When CuSeO3 (P-1) is calculated with HSE06+D3(BJ) (remark: not the ground state), the largest spin moment on one atom is 0.727 μB. Measurements on CuSeO3 (monoclinic, P21/c) find an ordered moment of 0.46 μB (for Cu, 1.5 K, neutron diffraction).